Calculated properties

| Formula | Symmetry | System | Theory | Remark | Result | experiment |
|---|---|---|---|---|---|---|
| monoclinic HfTiVN3 | C2/c | - | RPBE | - | density of states within about 0.4 eV of the Fermi level 0.468 states/eV per atom; spin polarisation near the Fermi level 13.39 %; largest spin moment on one atom 1.212 μB | - |
| orthorhombic CdZnSeTe | Pmm2 | biaxially strained by +2% in the (001) plane, cell otherwise fixed | Stillinger-Weber (force field) | without LO-TO splitting | top optical phonon 289 cm⁻¹ | - |
| InGaN2 | P-4m2 | +0.5% biaxial strain in the (001) plane | HSE06@PBE | - | theoretical band gap 1.34 eV | In0.5Ga0.5N (alloy, wurtzite, P63mc): band gap = 1.75 eV (film, 295 K, optical absorption) |
| trigonal InAlPAs | P3m1 | - | GFN1-xTB (tight binding) | without LO-TO splitting | top optical phonon 409 cm⁻¹ | - |
| monoclinic Pt2Pd2GeSi3 | Pm | - | GGA-PBEsol | - | energy of formation -0.64 eV per atom | - |
| orthorhombic SrY2CoO5 | Immm | - | GGA-PBEsol | doubtful: the k-mesh, or the interpolation on it, may be too coarse | net moment 0.24 μB per atom | - |
| cubic ordered Ga0.75Al0.25N | P-43m | +1% equibiaxial strain in (001) | AM05 | - | theoretical smallest direct gap 2.247 eV | Ga0.75Al0.25N (alloy, P63mc): band gap = 3.95 eV (film, 106 nm, 300 K, spectroscopic ellipsometry) |
| tetragonal Pt2Bi | P4/nmm | -1% equibiaxial strain in (100) | GGA-PBE | - | lattice constant c 7.386 Å; density 16.59 g/cm³; mean distance to the nearest neighbour 2.828 Å; shortest distance from Pt to its first shell of neighbours 2.784 Å; longest distance from Pt to its first shell of neighbours 2.924 Å; strain normal to the (100) plane 1.746 % | - |
| A-type La2O3 | - | -1.5% equibiaxial strain in (11-20) | GGA-PBE | - | mean electronic relative permittivity 4.858; long-wavelength refractive index (mean over directions) 2.204 | unstrained La2O3 (P-3m1): electronic permittivity = 4 (refractive index squared), refractive index = 1.89 (at 2000 nm) |
| InGaAl2N4 | P-42m | -0.8% uniaxial strain along [001] | GGA-PBEsol | - | lattice constant a 4.575 Å; lattice constant c 4.510 Å; density 5.181 g/cm³; mean distance to the nearest neighbour 1.943 Å; shortest distance from Al to its first shell of neighbours 1.911 Å; longest distance from Al to its first shell of neighbours 1.911 Å | - |
| rhombohedral Li16Nb2N8O | R-3 | -0.8% equibiaxial strain in (0001) | GGA-PBE | - | theoretical smallest direct gap 3.565 eV | - |
| tetragonal ordered MgS0.5Se0.5 | P-4m2 | under uniaxial strain of -1% in the [110] direction | GGA-PBEsol | - | volume 24.2 Å³ per atom | - |
| CoNbS4 | - | two-dimensional crystal, +1.5% uniaxial strain along the shortest lattice vector | GGA-PBE | - | lattice constant a 3.416 Å; lattice constant b 5.365 Å; mean distance to the nearest neighbour 2.333 Å; height between the outermost atoms 3.048 Å; shortest distance from S to its first shell of neighbours 2.314 Å; longest distance from S to its first shell of neighbours 2.469 Å | - |
| trigonal WReS3Se | P3m1 | - | r²SCAN | - | density of states within about 0.2 eV of the Fermi level 0.354 states/eV per atom; spin polarisation near the Fermi level 61.61 %; largest spin moment on one atom 0.687 μB | - |
| rhombohedral LiNiP3O9 | R3 | - | GGA-PBE | - | net moment 0.14 μB per atom | - |
| orthorhombic CdZnGe4O10 | Amm2 | -1.6% equibiaxial strain in (001) | HSE | - | theoretical band gap 2.81 eV | - |
| monoclinic Li2MnO2F | Cc | +1% equibiaxial strain in (001) | r²SCAN | - | net moment 0.67 μB per atom | - |
| rhombohedral MgMn4O8 | R-3m | ferromagnetic | GGA-PBEsol | - | density of states within about 0.4 eV of the Fermi level 0.383 states/eV per atom; spin polarisation near the Fermi level -91.63 %; largest spin moment on one atom 2.147 μB | - |
| orthorhombic Ba3B2As4 | P212121 | at p = 2 GPa | GGA-PBEsol | - | mean electron mass 0.61 electron masses | - |
| In5Ga3Te3Se5 | Cm | -2% uniaxial strain along [010] | LDA | doubtful: the gap is so narrow that the bands may be inverted | hole mass (harmonic mean over directions) 0.083 m_e | - |
| orthorhombic SrPbAsBr | Pmm2 | - | revPBE | - | mean electron mass 0.76 electron masses | - |
| cubic PdNi3 | Fm-3m | at p = 3 GPa | GGA-PBEsol | - | density of states within about 0.2 eV of the Fermi level 1.591 states/eV per atom; mean Fermi velocity 2.414 10⁵ m/s; spin polarisation near the Fermi level -55.74 %; largest spin moment on one atom 0.625 μB | - |
| monoclinic ZrO2 | P21/c | at 8 GPa | WC | - | theoretical smallest direct gap 4.108 eV | ZrO2 (monoclinic, P21/c) at ambient pressure: smallest direct gap = 5.3 eV (electron energy loss spectroscopy) |
| rhombohedral Co2Ni2Cu | R3m | -0.75% equibiaxial strain in (0001) | EAM (force field) | - | energy relative to the unstrained cell 1.442 meV/atom; mean in-plane stress, positive in tension -2.815 GPa | - |
| hexagonal LaPd2 | P6/mmm | - | GGA-PBEsol | - | volume 21.7 Å³ per atom | - |
| monoclinic Pb4S2SeTe | Pm | - | r²SCAN | doubtful: it includes the strain energy of another functional's geometry | energy of formation -0.59 eV per atom | - |
| orthorhombic Cd3MgS2Se2 | Cmm2 | - | GGA-PBEsol | doubtful | mean electronic relative permittivity 6.216; long-wavelength refractive index (mean over directions) 2.493 | - |
| tetragonal Ba2HfZrO6 | P4/mmm | - | GGA-PBEsol | - | shear modulus (Hill average) 104.1 GPa; Young's modulus (Hill average) 258.9 GPa; elastic constant C11 335.4 GPa; elastic constant C12 84.51 GPa; elastic constant C13 84.46 GPa | - |
| Mg2ZnO3 | Immm | +1.5% biaxial strain in the (001) plane | GGA-PBE | - | theoretical smallest direct gap 3.366 eV | - |
| tetragonal PbMnTi2O6 | P4/mmm | - | r²SCAN | - | largest spin moment on one atom 4.624 μB | - |
| orthorhombic ordered W0.75Mo0.25S2 | Imm2 | biaxially strained by +2% in the (010) plane, cell otherwise fixed | PBE+D3(BJ) | - | mean distance to the nearest neighbour 2.418 Å; shortest distance from Mo to its first shell of neighbours 2.416 Å; longest distance from Mo to its first shell of neighbours 2.423 Å | - |
| 24R-SiC | - | at p = 16 GPa | r²SCAN | - | mean electron mass 0.46 electron masses | SiC (α, P63mc) at ambient pressure: electron mass = 0.6 m_e (averaged effective mass) |